Simulation summary

We ran HSE06 on BaMgTeSe (Pm) and found that its calculated energy band gap is 2.40 eV. We ran Stillinger-Weber (force field) on ordered ZnS0.6Te0.2Se0.2 (P1, No. 1) and found that its Voigt–Reuss–Hill shear modulus is 34.42 GPa, its Hill Young's modulus E_H is 90.59 GPa, its frequency of the highest optical mode at Γ in the computed cell is 443.5 cm^-1, its formation energy referenced to the C2 phases of Zn5S3Se2 and Zn5S3Te2 is 5.240 meV/atom, its Poisson's ratio (Hill) is 0.316 and its polycrystalline longitudinal elastic wave velocity v_l is 5.219 km s⁻¹. We ran r2SCAN on YPt6Sb (P4/mmm) and found that its E_form is -0.60 eV/atom. When ScRb2KCl6 (R-3, No. 148) is calculated with PET-OMat-S (machine-learned potential), the Debye temperature from elastic wave velocities is 115.9 K. We ran PET-MAD-S 1.6 (machine-learned potential) on ordered Cd0.25Zn0.75S0.25Te0.75 (R3m, No. 160) and found that its average volume per atom is 27.6 Å3/atom. We ran PET-MAD-S 1.6 (machine-learned potential) on SnCdCu2Te4 (I-42m, No. 121) and found that its minimum optical phonon frequency ω_min at the Γ point (imaginary modes negative) is 46.20 cm^-1. We ran PBEsol on SnPb3SeTe3 (P4/mmm, No. 123) and found that its average volume per atom is 31.6 Å3/atom. We ran HSE03 on ZrSnSiGeO7 (P1, No. 1) and found that its bulk elastic modulus is 112 GPa. When Ti6Fe4ZnIn (I4/mmm) is calculated with N12, the average volume per atom is 13.9 Å3/atom. We ran HSE06 on Ni2PtRu3 (P3m1, No. 156) (remark: doubtful: the cell isn't fully relaxed) and found that its D(E) averaged from about 0.2 eV below to about 0.2 eV above E_F is 0.450 states/eV per atom, its spin polarization ratio near the Fermi energy is 1.69 % and its largest local magnetic moment (spin contribution) is 1.251 μB. When AlPd2Ba (P6_3/mmc, No. 194) is calculated with PBEsol, the c33 is 82.28 GPa, the c44 is 15.02 GPa, the Poisson's ratio (Hill) is 0.333, the polycrystalline longitudinal elastic wave velocity v_l is 3.596 km s⁻¹, the v_t (polycrystal) is 1.798 km s⁻¹ and the Debye temperature from elastic wave velocities is 211.1 K. We ran MACE-MPA-0 (machine-learned potential) on PdFe2NbTi2 (I4/mmm, No. 139) and found that its v_t (polycrystal) is 2.683 km s⁻¹ and its Debye temperature from elastic wave velocities is 369.4 K. In experiments on HgTe (zinc blende, F-43m), the highest zone-centre phonon is 116 cm⁻¹ (film, 1.5 K, resonant Raman scattering). We ran r2SCAN on HgTe (P3_221, No. 154) (+2.4% shear strain between [11-20] and [0001]) (remark: without LO-TO splitting) and found that its highest-frequency Γ mode without LO–TO splitting is 178 cm^-1. We ran r2SCAN on MoGaO4F (P4/nmm, No. 129) (at 12 GPa) (remark: without LO-TO splitting) and found that its highest-frequency Γ mode without LO–TO splitting is 1052 cm^-1. When ZnNiYSi2 (I-4m2, No. 119) is calculated with MACE-MPA-0 (machine-learned potential), the E_form is -0.66 eV/atom. We ran r2SCAN on Ta3Hf2N4 (P-3m1, No. 164) (on the lattice of Hf2Zr3N4) and found that its average nearest-neighbour interatomic distance is 2.282 angstrom and its average first-shell bond length around the Ta site is 2.289 angstrom. We ran PBEsol on TiWNbC3 (Amm2, No. 38) and found that its average volume per atom is 10.7 Å3/atom. We ran PBEsol on NiRuSc2 (Fm-3m, No. 225) (remark: without LO-TO splitting) and found that its highest-frequency Γ mode without LO–TO splitting is 272 cm^-1. We ran PET-OMAD-S (machine-learned potential) on NbGaO4 (P2_12_12, No. 18) and found that its bulk elastic modulus is 176 GPa. When TaAlSr2O6 (I4/m, No. 87) is calculated with SCAN0, the calculated energy band gap is 6.32 eV. We ran r²SCAN+D4 on PoAlGaTe4 (I-4) and found that its static dielectric constant is 17.2. When OsSrCs2O6 (Fm-3m, No. 225) is calculated with HSEsol, the average volume per atom is 16.2 Å3/atom. When AuLaAs (P6_3/mmc, No. 194) is calculated with SevenNet-l3i5 (machine-learned potential) (remark: doubtful: it relaxed to a cell whose proportions differ from the given one's by over 8%), the Voigt–Reuss–Hill shear modulus is 26.03 GPa, the Hill Young's modulus E_H is 69.51 GPa, the c11 is 135.7 GPa, the c12 is 76.54 GPa, the c13 is 45.25 GPa and the c33 is 74.78 GPa. We ran DD-RSH-CAM on Al2In2NP3 (C2, No. 5) (on the lattice of Ga2Al2NP3) and found that its calculated energy band gap is 1.37 eV.